Simulation summary

- NiNa2KO2 [P2_1/c]: r²SCAN shear modulus μ 10.8 GPa, Young modulus 29.9 GPa, Poisson ratio (ν) 0.38, volumetric mass density 2.96 g/cm^3, bulk modulus of elasticity 40.0 GPa, elastic anisotropy index Aᵁ 4.2
- cubic calcium hexafluorozirconate: r²SCAN shear modulus μ 24.2 GPa, Young modulus 64.2 GPa, Poisson ratio (ν) 0.33, volumetric mass density 2.62 g/cm^3, bulk modulus of elasticity 61.2 GPa, elastic anisotropy index Aᵁ 8.5 [measured: bulk modulus = 37 GPa (300 K)]
- Ag2CuMg3Y3 [P-62m]: r²SCAN shear modulus μ 22.2 GPa, Young modulus 59.5 GPa, Poisson ratio (ν) 0.34, volumetric mass density 5.01 g/cm^3, bulk modulus of elasticity 62.4 GPa, elastic anisotropy index Aᵁ 1.4
- CrNa2H2F8 [C2/m]: r²SCAN+U shear modulus μ 21.4 GPa, Young modulus 53.8 GPa, Poisson ratio (ν) 0.26, volumetric mass density 2.97 g/cm^3, bulk modulus of elasticity 36.0 GPa, elastic anisotropy index Aᵁ 0.63
- Nb3B4 [Immm]: r²SCAN shear modulus μ 214 GPa, Young modulus 513 GPa, Poisson ratio (ν) 0.20, volumetric mass density 7.30 g/cm^3, bulk modulus of elasticity 284 GPa, elastic anisotropy index Aᵁ 0.10 [measured: density = 7.32 g/cm³ (X-ray)]
- Zr4GeC3 [P6_3/mmc]: r²SCAN shear modulus μ 128 GPa, Young modulus 312 GPa, Poisson ratio (ν) 0.22, volumetric mass density 6.62 g/cm^3, bulk modulus of elasticity 182 GPa, elastic anisotropy index Aᵁ 0.02
- Rb2Li2CeSe4 [C2/m]: r²SCAN+rVV10 shear modulus μ 17.7 GPa, Young modulus 44.6 GPa, Poisson ratio (ν) 0.26, volumetric mass density 4.31 g/cm^3, bulk modulus of elasticity 30.8 GPa, elastic anisotropy index Aᵁ 0.41
- Cu2LaSb2O4S2 [I4/mmm]: r²SCAN+rVV10 shear modulus μ 37.4 GPa, Young modulus 96.2 GPa, Poisson ratio (ν) 0.29, volumetric mass density 6.11 g/cm^3, bulk modulus of elasticity 71.5 GPa, elastic anisotropy index Aᵁ 1.2